DFT results

At the r2SCAN level, monoclinic HAlSeO$_5$ in C2/c, monoclinic shows an E$_{form}$ of -1.61 eV/atom.

According to BLYP, trigonal RbFeO$_6$I in P312, trigonal (at 20 GPa) has a highest spin magnetic moment among all atomic sites of 1.586 μB.

According to PBEsol, trigonal gallium aluminum phosphide GaAl$_2$P$_3$ in P3m1, trigonal (-1.6% uniaxial strain along [0001]) has a theoretical bandgap of 1.31 eV.

At the SevenNet-l3i5 (machine-learned potential) level, tetragonal LaAgOSe in P4/nmm, tetragonal shows a B$_0$ of 66 GPa.

According to PET-OMat-S (machine-learned potential), tetragonal ordered BeGe$_{0.5}$Si$_{0.5}$As$_2$ in I$\bar{4}$, tetragonal has a C$_{44}$ of 63.97 GPa, a ν$_{VRH}$ of 0.206, a polycrystalline longitudinal sound velocity of 5.689 km s⁻¹, a speed of sound (shear waves, polycrystal) of 3.462 km s⁻¹ and a θ$_D$^el of 420.7 K.

According to PBEsol, B1 HfC has a volume of 12.2 A^3/atom.

According to PET-OMat-S (machine-learned potential), tetragonal MgCu$_2$SiS$_4$ in I$\bar{4}$2m, tetragonal (remark: without LO-TO splitting) has a highest phonon wavenumber at q = 0 (without LO–TO splitting) of 486 1/cm.

At the PBEsol+DMFT level, monoclinic copper silver nitride CuAg$_2$N in C2/m, monoclinic shows a long-time d-shell moment in the paramagnet (maximum over sites) of 0.006 μB, a maximum short-time (τ = 0) d-shell moment of 0.539 μB and a m*/m$_{band}$ of 1.013.

According to SCAN, BaTaNO2 in P4/mmm has an electron effective mass of 0.38 m0.

According to PBEsol+U, monoclinic silver bismuth oxide AgBi$_3$O$_6$ in P2/m, monoclinic (remark: doubtful) has a hole effective mass m$_h$* harmonically averaged over directions of 3.903 m0.

According to r2SCAN, SiO2 in P6222 (+0.8% uniaxial strain along [0001]) has an electron effective mass of 0.52 m0. In experiments on SiO2 (amorphous), the electron mass is 0.5 m_e (film, tunnelling effective mass, thermally grown thin oxide, Fowler-Nordheim tunnelling).

According to r2SCAN, tetragonal LuScCu$_2$O$_2$Se$_2$ in P4mm, tetragonal (-3% uniaxial strain along [110]) has a volume of 15.2 A^3/atom.

At the PBEsol level, tetragonal intermetallic Ti$_4$CrMoPt$_2$ in P4/mmm, tetragonal shows a lowest optical-branch frequency at the BZ center (negative for an imaginary mode) of 84.68 1/cm.

According to PBE0, rhombohedral yttrium scandium aluminum oxide Y$_2$ScAlO$_6$ in R$\bar{3}$, rhombohedral (+0.8% uniaxial strain along [0001]) has a theoretical E$_g$ (direct) of 7.016 eV.

At the HSE06 level, CoNi in Pmma (at 20 GPa) shows a mean density of states in a window of roughly ±0.2 eV centred on E$_F$ of 0.392 states/eV per atom, a spin polarisation of the electronic states near the Fermi level of -48.36 % and a highest spin magnetic moment among all atomic sites of 2.152 μB. In experiments on CoNi (alloy, Fm-3m) at ambient pressure, the ordered moment is 1.8 μB (for Co, neutron diffuse scattering).

According to PET-MAD-S 1.6 (machine-learned potential), alpha-NbO$_2$ (at 6 GPa) (remark: without LO-TO splitting) has a highest phonon wavenumber at q = 0 (without LO–TO splitting) of 778 1/cm.

At the rev-vdW-DF2 level, monoclinic bismuth bromide BiBr$_3$ in P2$_1$/c, monoclinic (-0.5% uniaxial strain along [010]) shows a length of lattice vector a of 6.849 Å, a cell length b of 12.33 Å, a unit cell dimension c of 7.163 Å, a mass density of 5.250 g/cm^3, a nearest-neighbor distance averaged over all atoms of 2.890 Å and a minimum distance from Bi to its nearest neighbors of 2.888 Å.

According to PET-OMat-S+D3(BJ) (machine-learned potential), tetragonal ordered In$_{0.8}$Ga$_{0.2}$N in I$\bar{4}$, tetragonal (+2.4% biaxial strain in the (001) plane) has an elastic strain energy of 8.203 meV atom⁻¹ and a mean biaxial stress (tension positive) of 3.531 GPa.

According to sX-LDA, orthorhombic ordered Zn$_{0.75}$Hg$_{0.25}$Se$_{0.5}$Te$_{0.5}$ in Amm2, orthorhombic has a lowest photon energy hν with α ≥ 10 μm⁻¹ of 2.483 eV, a R at 589 nm of 26.38 %, a refractive index at a wavelength of 589 nm of 3.087, an imaginary refractive index (589 nm) of 0.266, a refractive index at a wavelength of 193 nm of 1.938 and an imaginary refractive index (193 nm) of 1.989.

According to r2SCAN+SOC, orthorhombic ordered CrSeCl$_{0.5}$I$_{0.5}$ in Pmm2, orthorhombic (+3% biaxial strain in the (001) plane) has a highest spin magnetic moment among all atomic sites of 3.201 μB and a largest single-atom μ$_{orb}$ (magnitude) of 0.019 μB.

According to PET-OMat-S (machine-learned potential), tetragonal Ce$_2$AsCl$_2$I in P4mm, tetragonal (+3% uniaxial strain along [001], other dimensions held) has an elastic strain energy of 6.806 meV atom⁻¹ and a uniaxial stress (tension positive) of 2.548 GPa.

At the HSE06 level, MgPb3S4 in C2/m shows a theoretical E$_g$ (direct) of 1.879 eV and a hole effective mass m$_h$* harmonically averaged over directions of 0.234 m0.

At the LDA level, trigonal lead zinc selenide PbZn$_5$Se$_6$ in P3m1, trigonal shows a hole effective mass m$_h$* harmonically averaged over directions of 0.407 m0.

According to rev-vdW-DF2, trigonal ordered In$_{0.75}$Ga$_{0.25}$Se in P3m1, trigonal (-2.4% uniaxial strain along [11-20], other dimensions held) has an electron effective mass of 0.06 m0.

At the HSE06 level, tetragonal francium cesium platinum hydride FrCsPtH$_2$ in P4/mmm, tetragonal shows an E$_{form}$ of -0.33 eV/atom.

According to r2SCAN, rhombohedral manganese niobium oxide MnNbO$_3$ in R$\bar{3}$c, rhombohedral (spins ferromagnetic) has a magnetization M of 0.80 Bohr magnetons per atom.

At the PBEsol level, MgY2SiN4 in I-42m shows a total (electronic + ionic) dielectric constant of 12.6.

At the PET-OMat-S (machine-learned potential) level, hexagonal iron selenide Fe$_3$Se$_4$ in P6$_3$/m, hexagonal (remark: without LO-TO splitting) shows a highest phonon wavenumber at q = 0 (without LO–TO splitting) of 228 1/cm.

At the LDA (VWN) level, cubic lanthanum indium nitride La$_6$In$_2$N in Fm$\bar{3}$m, cubic shows a mean density of states in a window of roughly ±0.2 eV centred on E$_F$ of 1.000 states/eV per atom.

At the DD-r2SCANH level, monoclinic lithium chromium hydride Li$_3$CrH$_6$ in C2/m, monoclinic shows a theoretical bandgap of 4.61 eV.

According to PBEsol, tetragonal zirconium tin sulfide ZrSnS$_4$ in P$\bar{4}$m2, tetragonal (-2% uniaxial strain along [001]) has a volume of 22.8 A^3/atom.

At the rVV10 level, C7H10O5 in P1 (at 1 GPa) shows a volume of 7.9 A^3/atom. In the lab, C7H10O5 (P1) at ambient pressure shows a volume of 8.71 Å³/atom (100 K, diffraction).